Within optB88-vdW, PbGe2C (P3m1) ((0001) plane strained biaxially by -3%, remaining dimensions unchanged) is found to have a theoretical VBM–CBM gap of 0.00 eV.

Cr3Si (Fm-3m) was studied in GGA-PBE (remark: doubtful), where its heat of formation equals -0.16 eV per atom. In the lab, Cr3Si (Pm-3n) shows a formation enthalpy of -33 kcal/mol, or -0.358 eV/atom (298 K).

Within optB88-vdW, NbPt3S6Se2 (P2/m) (under biaxial strain of -2% in the (100) plane) (remark: doubtful) is found to have a density of states within about 0.4 eV of the Fermi energy of 0.340 states/eV per atom and an E_strain of 7.477 meV/atom.

Within GGA-PBE, HfZr3O8 (P1) (under biaxial strain of -1.5% in the (001) plane) is found to have a first-shell Zr bond distance (max.) of 2.298 Å and a strain along the (001) plane normal of 1.458 %.

In3GaS4 (Cmmm) (constrained to the In3GaSe4 lattice) was studied in r²SCAN, where its density of states within about 0.2 eV of the Fermi energy equals 0.267 states/eV per atom.

In2Al8P5Sb5 (Cm) was studied in PET-OMAD-S (machine-learned potential), where its heat of formation equals -0.25 eV per atom.

Within GGA-PBEsol, LaScNb2O8 (I-4) (uniaxial [001] strain of +1.5%) is found to have a mean ε_trans of -0.327 %.

Y2GeO5 (C2/c) was studied in GGA-PBEsol, where its V/N equals 13.9 Å^3/atom. Measurements on Y2GeO5 (C2/c) find a volume of 14.09 Å³/atom (300 K, diffraction).